Simulation summary

Bi2Sb2Se3Te3, neutral missing Te atom (next to 3 Bi) in a sheet, 20-atom cell, from the pure elements
functional: MACE-MPA-0+D3(BJ) (machine-learned potential)
ΔEf: 0.85 eV

monoclinic CsSbO2(001) surface (space group C2/c), 9.4 Å film
functional: DFT-PBEsol
E_surf: 0.29 J m⁻²

YLuF6 (space group P2/m), neutral Y vacancy, 32-atom cell
functional: DFT-PBE
cell spin magnetic moment: 2.969 μ_B
largest local magnetic moment (spin contribution): 0.604 μ_B

CoNiIn2 (space group P4/mmm), (110) surface, 8.6 Å film
functional: DFT (LDA)
E_surf: 1.29 J m⁻²

beta-Si3N4 (space group P63/m), neutral Si interstitial, 28-atom cell, Si-rich
functional: DFT-PBEsol
ΔEf: 6.08 eV

hexagonal La2O3(0001) surface, 18.1 Å film
functional: DFT-PBEsol
ionisation energy: 5.52 eV

KAgSiO3 (space group C2/c)
functional: MACE-MPA-0 (machine-learned potential)
Voigt–Reuss–Hill shear modulus: 23.35 GPa
Hill Young's modulus EH: 57.76 GPa

β′-AuZn
functional: DFT-PBEsol
electronic DOS in a window of about ±0.4 eV centered on the Fermi energy: 0.230 states/eV per atom

CsCl-type RuSi(110) surface, 6.2 Å film
functional: DFT-PBEsol
computed Eg: 0.00 eV
expt.: bulk RuSi (P213): band gap 0.26 eV (electrical transport)

hexagonal Ga2TeSe (space group P-6m2), P substitutional on Te, 1 in 8
functional: PBE+D3(BJ)
a-axis lattice constant: 3.924 angstrom
c: 16.02 angstrom
mean dopant–neighbour distance over the 3 closest atoms: 2.328 angstrom
change in average atomic volume: -2.665 %

C16 Zr2Ni (space group I4/mcm)
functional: PET-OMAD-S (machine-learned potential)
volume per atom: 17.7 Å³/atom
expt.: volume 18.47 Å³/atom (diffraction)

orthorhombic Ti3Ge2Si4 (space group C222)
functional: SevenNet-l3i5 (machine-learned potential)
volume per atom: 14.8 Å³/atom